First-principles data

At the PET-OMat-S (machine-learned potential) level, Ba3PCl3 (Pm-3m) shows a heat of formation of -2.14 eV atom⁻¹.
According to r²SCAN, Ba2SrMn2O8 (R-3m) (biaxial ε∥ = -1.5%, (0001) plane) has a softest optical mode frequency at q = 0 (negative if unstable) of -55.52 cm^-1.
According to AFQMC, Si2AsN3 (P21) has an atomisation energy per atom of 4.645 eV atom⁻¹.
At the GGA-PBEsol level, Al5P2As3 (I-4m2) shows a low-frequency dielectric constant of 11.1.
At the MACE-MPA-0 (machine-learned potential) level, Ti2FeZn3 (R-3m) shows a volume per atom of 14.6 Å3/atom.
At the QSGW level, CdSnF6 (P312) shows a calculated direct band gap of 9.831 eV.
According to PET-OMAD-S (machine-learned potential), Nb8CuAg3 (I4mm) has a volume per atom of 16.9 Å3/atom.
At the r²SCAN level, TiMnIrSn (F-43m) shows a hole effective mass mh* harmonically averaged over directions of 0.360 m₀.
At the r2SCAN+rVV10 level, MoCo (P4/mmm) (in the unit cell of MoIr) shows a magnetic moment per atom of 0.83 μB per atom.
According to r2SCAN+SOC, Zr6CuIn (Pm-3) has a heat of formation of -0.14 eV atom⁻¹.
According to MACE-MPA-0 (machine-learned potential), Y2O2Te (P-3m1) has a heat of formation of -2.97 eV atom⁻¹.
At the PET-MAD-S 1.6 (machine-learned potential) level, BaCaAu2Zn2 (P-3m1) shows a bulk modulus of 46 GPa.
According to GGA-PBEsol, WTaSi2 (P-6m2) has a direction-averaged ρλ of 12.01 10⁻¹⁶ Ω m², an in-plane ρλ product of 10.45 10⁻¹⁶ Ω m², a ρλ along the c-axis of 17.11 10⁻¹⁶ Ω m² and a polycrystalline Poisson's ratio ν (Hill average) of 0.376.
According to HSE06, BaMgSi (P4/nmm) has a calculated band gap of 0.00 eV.
At the r²SCAN level, Ca3MgO4 (Cmmm) (-1.6% [001] uniaxial strain) shows an energy difference ΔE with respect to the unstrained lattice of 2.057 meV atom⁻¹ and a uniaxial tensile stress (negative in compression) of -3.265 GPa.
At the GGA-PBEsol level, Sc3AuIn2 (P4/mmm) shows a volume per atom of 20.8 Å3/atom.
According to MACE-MPA-0 (machine-learned potential), NaLi2P (R3m) has a heat of formation of -0.53 eV atom⁻¹.
According to r²SCAN, Pd3RuSi8 (Pm-3m) has a heat of formation of -0.24 eV atom⁻¹.
According to PBEsol+DMFT, orthorhombic CuGeO3 (Pmma) (-1% uniaxial strain along [010]) (remark: not the ground state) has a largest paramagnetic-state d-shell local moment at long times of 0.860 μ_B and a maximum equal-time d-shell moment of 0.939 μ_B.
According to BLYP, Ba3GeO5 (P-43m) has a softest optical mode frequency at q = 0 (negative if unstable) of 68.14 cm^-1, an orientationally averaged electronic relative permittivity εr,∞ of 3.543, a polarization-averaged long-wavelength refractive index of 1.882 and a ne − no of 0.000. Experimentally, Ba3GeO5 (tetragonal) has a refractive index of 1.91 (at 589 nm, greatest principal value).
According to TM, Mg2HfS3O (Cm) has a heat of formation of -1.80 eV atom⁻¹.
At the optB88-vdW level, tetradymite-type Hf2PTe2 (R-3m) shows a volume per atom of 25.5 Å3/atom.
At the WC level, SmCu2Ge2 (I4/mmm) (remark: not the ground state) shows a magnetic moment per atom of 1.13 μB per atom.
At the PET-OMat-S (machine-learned potential) level, Pb2SeTe (Pmc21) shows a heat of formation of -0.41 eV atom⁻¹.
At the PET-OMAD-S (machine-learned potential) level, Cu2ZnSnS4 (I-4) (biaxial ε∥ = +1.2%, (001) plane) (remark: without LO-TO splitting) shows a highest-frequency Γ mode without LO–TO splitting of 329 cm^-1. When unstrained Cu2ZnSnS4 (I-4) is measured, the highest zone-centre phonon is 352 cm⁻¹ (single crystal, polarised Raman scattering).
At the HSE06+D3(BJ) level, Mg2Cl3Br (Pmm2) shows a calculated direct band gap of 5.542 eV, a G_Hill of 7.70 GPa, a Hill-averaged Young's modulus of 20.20 GPa and a polycrystalline Poisson's ratio ν (Hill average) of 0.311.
According to r²SCAN, HfV2S6 (P-31m) has a magnetic moment per atom of 0.22 μB per atom.
At the PET-OMat-S (machine-learned potential) level, CaYCuGa (F-43m) shows a bulk modulus of 54 GPa.
According to GGA-PBEsol, RbKAgTiOF5 (Imm2) (remark: doubtful) has a hole effective mass mh* harmonically averaged over directions of 1.528 m₀.
According to r²SCAN, K4PdPtS4 (Cm) has a volume per atom of 24.9 Å3/atom.
At the HSE06+BSE level, LiNbO3-type LiTaO3 (P = 5 GPa) shows a binding energy E_bind of the lowest momentum-direct exciton of 0.553 eV, a spectral position of the lowest-energy bright exciton of 5.163 eV and a refractive index at λ = 589 nm from the Bethe–Salpeter equation of 2.287. As measured, LiTaO3 (R3c) at ambient pressure has a refractive index of 2.18 (single crystal, at 633 nm, listed as n0).
At the TASK level, SrGaAs (P3m1) shows a hole effective mass mh* harmonically averaged over directions of 0.315 m₀.